PbLi₂Si in P6₃/mmc (under 0.5 GPa) was studied in LAK, where its cell volume per atom equals 23.3 Å³/atom.

Within SevenNet-0 (machine-learned potential), Sn4S5Se3 in Cm is found to have a cell volume per atom of 25.9 Å³/atom.

Ga3P2Bi in I-4m2 was studied in PBE+D3(BJ), where its cell volume per atom equals 23.9 Å³/atom.

wurtzite CdTe in P6₃mc was studied in DFT-PBEsol, where its cell volume per atom equals 34.2 Å³/atom. Measurements on CdTe (F-43m) find a volume of 34.01 Å³/atom (diffraction).

Within DFT-PBEsol, NiSi2 in I4/mmm is found to have a cell volume per atom of 12.5 Å³/atom. In experiments on NiSi2 (Fm-3m), the volume is 13.17 Å³/atom (diffraction).

WTiO₅ in I4mm (under 12 GPa) was studied in vdW-DF-cx, where its cell volume per atom equals 15.8 Å³/atom.

Within DFT (r2SCAN), V2HfTa2C5 in Immm (+1.6% biaxial strain in the (010) plane) is found to have a cell volume per atom of 10.8 Å³/atom.

Within DFT-PBEsol, SrCl2 in Pnnm is found to have a cell volume per atom of 32.5 Å³/atom. In experiments on SrCl2 (Fm-3m), the volume is 28.23 Å³/atom (diffraction).

W₂N in I4₁/amd was studied in DFT-PBEsol, where its cell volume per atom equals 11.9 Å³/atom.

Within PET-OMat-S (machine-learned potential), calcite-type GaBO₃ ((0001) in-plane biaxial strain of +1.5%) is found to have a cell volume per atom of 9.1 Å³/atom. In the lab, unstrained GaBO3 (R-3c) shows a volume of 8.53 Å³/atom (100 K, diffraction).

Pd4GeSi3 in Cmc21 was studied in DFT-PBEsol, where its cell volume per atom equals 14.9 Å³/atom.

AlGa₂N₃ in Immm (ε_[001] = +1%, uniaxial) was studied in DFT-PBEsol, where its cell volume per atom equals 9.1 Å³/atom.

Within PET-OMat-S (machine-learned potential), cristobalite-like GeSe2 in I-42d (-2.4% uniaxial strain along [100]) is found to have a cell volume per atom of 29.5 Å³/atom.

1T-PtSe₂ (ε_[11̄00] = -3%, uniaxial) was studied in optB88-vdW (remark: doubtful: it relaxed to a cell whose proportions differ from the given one's by over 8%), where its cell volume per atom equals 21.8 Å³/atom. As measured, unstrained PtSe2 (P-3m1) has a volume of 20.18 Å³/atom (diffraction).

VRb₂F₅ in Cmcm was studied in PBE+U, where its cell volume per atom equals 19.4 Å³/atom.

SnNiLu in Pnma was studied in DFT-PBE, where its cell volume per atom equals 19.5 Å³/atom.